First-principles data

Q: What does r²SCAN give for PbSnCdCl6 (P312)?
A: The calculated band-gap energy is 2.1 eV.

Q: What does DFT-LDA give for In4AsP2N (P-42m)?
A: The alloy formation enthalpy from the P-43m parent compounds In4AsP3 and In4AsN3 is 51.04 meV per atom.

Q: What does SevenNet-0+D3(BJ) (machine-learned potential) give for CaH4CdO4 (P2/m)?
A: The V/N is 10 A^3/atom.

Task: estimate the GGA-PBEsol result for the (001) Nb4GaSe8 surface (F-43m) (10.4 Å thick film).
Answer: surface formation energy 0.4 J/m^2

Q: What does GGA-PBEsol give for the (111) surface plane of awaruite (Ni3Fe) (4.0 Å thick film)?
A: The average nearest-neighbor distance is 2.387 Å, the film thickness t from the outermost nuclear positions is 1.954 Å and the minimum interatomic distance is 2.387 Å.

Q: What does GGA-PBE give for the (100) NiPdGeSi surface (Pmn2_1) (3.5 Å thick film)?
A: The surface formation energy is 1.1 J/m^2.

Task: estimate the EAM (force field) result for MgAg (R-3m) (remark: doubtful: it relaxed to a cell whose proportions differ from the given one's by over 8%; without LO-TO splitting).
Answer: top zone-centre optical mode 243 cm^-1

Task: estimate the HSE result for the (001) rutile hafnia surface (8.0 Å thick film).
Answer: calculated band-gap energy 4.6 eV
In the lab, bulk HfO2 (phase not stated) shows a band gap of 5.55 eV.

Q: What does GGA-PBEsol give for the (010) surface of PtPdGe2 (Pmn21) (17.2 Å film)?
A: The calculated band-gap energy is 0.0 eV.

Task: estimate the GGA-PBEsol result for a neutral Ti vacancy in NbTa2TiC4 (P2/m) (32 atoms/cell).
Answer: average outward relaxation of the first-neighbor shell around the defect 0.049 Å and displacement d_max of the most displaced host atom 0.105 Å

Q: What does PBE+D3(BJ) give for Ga2AlB3N3P3 (P-62m) (remark: doubtful: the gap is so narrow that the bands may be inverted)?
A: The conduction-band effective mass is 0.11 m_0.

Task: estimate the GGA-PBEsol result for a neutral Se vacancy (site 2 of 3) in a sheet of Mo3SSe3Te2 (27-atom cell).
Answer: thickness between the outermost atoms 3.679 Å, average outward relaxation of the first-neighbor shell around the defect -0.028 Å and displacement d_max of the most displaced host atom 0.095 Å

Task: estimate the GGA-PBEsol result for Pt2YSi2 (P4/nmm).
Answer: calculated band-gap energy 0.0 eV
When it is measured, the band gap is 0 eV (a metal, no gap).

Task: estimate the GGA-PBE result for Ga2AlIn3P3As3 (P31m).
Answer: V/N 25 A^3/atom

Q: What does GGA-PBEsol give for the (100) SnPdAuAg surface (Pmn2_1) (9.4 Å thick film)?
A: The surface formation energy is 0.9 J/m^2.

Q: What does MACE-MPA-0 (machine-learned potential) give for Ni2GeSi (P2_1/m) (remark: without LO-TO splitting)?
A: The top zone-centre optical mode is 355 cm^-1.